Benchmark for C6H4N4O2Zn (P212121)

Volume. Measurements give 11.70 Å³/atom (293 K, diffraction). Calculations give 10.87 Å³/atom with r²SCAN+rVV10.